Crystal, Symmetry, Case, Functional, Remark, Result, experiment
Cd2 Pb2 S2 Se1 Te1, Amm2, -, r2SCAN meta-GGA, -, crystallographic density D_x 5.957 g cm⁻³; mean nearest-neighbor separation 2.700 angstrom; unit-cell parameter a 4.399 angstrom; lattice constant b 9.776 angstrom; c-axis length 11.79 angstrom; mean distance d_avg of the 4 nearest atoms from the Pb site 2.945 angstrom, -
Ag4 In3 Sb1 Sn2, P3m1, -, SevenNet-l3i5 (machine-learned potential), -, heat of formation 0.00 eV/atom, -
Ac1 Li2 Na1 Sb2, P-3m1, -, mBEEF, -, effective mass of electrons 0.42 m_0, -
Hf5 Mn4 Ru1, P4/mmm, -, MACE-MPA-0 (machine-learned potential), -, volume per atom 16.2 Å³ per atom, -
C14H10, P21, at 2 GPa, SOGGA, doubtful, effective mass of electrons 2.40 m_0, -
La2 Nb1 O6 Sr1, R-3, -, LAK, -, D(E) averaged from about 0.2 eV below to about 0.2 eV above E_F 0.487 states/eV per atom, -
CO, Pnma, at 1 GPa, mBJ, -, theoretical E_gap 7.62 eV, -
H₈NC₃Cl, P2₁/c, uniaxial [010] strain of -1.2%, HSE06 hybrid DFT, -, theoretical minimum vertical band gap 7.152 eV; hole effective mass m_h* harmonically averaged over directions 3.398 m_0, -
Al3 Ga1 O4, C2, (001)-plane biaxial strain: +2%, MS2, -, theoretical minimum vertical band gap 3.059 eV, -
CdZn3O4, R-3m, +2% biaxial strain in the (0001) plane, r2SCAN meta-GGA, -, volume per atom 10.8 Å³ per atom, -
In1 N6 Sc4 Y1, P3m1, -, optB88-vdW, doubtful: it includes the strain energy of another functional's geometry, heat of formation -1.98 eV/atom, -
Bi2 Fe1 O6 Sr1, R3, uniaxial [0001] strain of +1%, DFT (PBEsol), -, volume per atom 14.6 Å³ per atom, -
C₉H₇N₃OSe, P-1, -, HSE06+D3, -, crystallographic density D_x 1.825 g cm⁻³; mean nearest-neighbor separation 1.185 angstrom; unit-cell parameter a 6.615 angstrom; lattice constant b 8.335 angstrom; c-axis length 9.245 angstrom; mean distance d_avg of the 2 nearest atoms from the Se site 1.899 angstrom, -
B3AlP3As, Pmm2, -, PET-MAD-S 1.6 (machine-learned potential), -, volume per atom 14.0 Å³ per atom, -
Ag7 Au3, C2/m, -, HSE06 hybrid DFT, -, theoretical E_gap 0.00 eV, -
S4 Se2 Sn3, -, ultrathin sheet, DFT-LDA, -, ionization energy 6.41 eV, -
Ag1 Cs1 Rb1 Sb1, P2₁/m, -, revM11, -, theoretical minimum vertical band gap 5.559 eV, -
Ge2Sn2Se3Te, Amm2, -, r2SCAN+rVV10, -, volume per atom 25.9 Å³ per atom, -
Cd2 Ge3, C2/m, -, DFT (PBEsol), -, volume per atom 20.3 Å³ per atom, -
Ag2 Al1 Ba1 Se4, I-42m, -, HSE06 hybrid DFT, -, volume per atom 26.1 Å³ per atom, -
Cl1 O1 Y1, R-3m, -, HSE06+D3, -, theoretical minimum vertical band gap 6.314 eV; shear modulus (VRH average) 17.93 GPa; Hill-averaged Young's modulus 46.37 GPa; elastic modulus C11 130.6 GPa; elastic modulus C12 43.00 GPa; elastic modulus C13 11.48 GPa, -
CsRb2ReO4, P-42c, -, DFT (PBEsol), -, crystallographic density D_x 5.326 g cm⁻³; mean nearest-neighbor separation 2.213 angstrom; unit-cell parameter a 6.492 angstrom; c-axis length 8.196 angstrom, -
Al1 O3 Ti1, Pnma, -, r2SCAN meta-GGA, -, volume per atom 9.0 Å³ per atom, -
VNbCo6, P-6m2, -, DFT (PBEsol), -, volume per atom 11.0 Å³ per atom, -
Co1 Ga1 Ni2, P4/mmm, -, r2SCAN meta-GGA, without LO-TO splitting, highest-frequency Γ mode without LO–TO splitting 281 cm^-1, -
C26H10F4S4, P21/c, at 0.5 GPa, r2SCAN+rVV10, -, theoretical E_gap 2.06 eV, -
C₃H₃BrO₂, Cmc2₁, -, rVV10, -, volume per atom 11.6 Å³ per atom, "volume 12.01 Å³/atom (100 K, diffraction)"
Co4 Ni1 Rh3, Pmm2, -, SevenNet-0 (machine-learned potential), -, shear modulus (VRH average) 59.45 GPa; Hill-averaged Young's modulus 162.4 GPa; Hill-averaged Poisson ratio 0.366; polycrystalline P-wave velocity 5.245 km s⁻¹; shear sound speed (polycrystalline) 2.410 km s⁻¹; θ_D^el 350.9 K, -
Hg1 Mg2 S4 Zn1, R3m, -, r2SCAN meta-GGA, -, effective mass of electrons 0.21 m_0, -
Fe5Ga, P4/mmm, -, r2SCAN meta-GGA, -, volume per atom 12.1 Å³ per atom, -
Au1 Cu1 Mn4 Pt2, C222, -, r2SCAN meta-GGA, -, heat of formation -0.48 eV/atom, -
As1 B6 P2 Sb3, P3m1, -, AM05, doubtful: the gap is so narrow that the bands may be crossed or inverted, theoretical E_gap 0.04 eV, -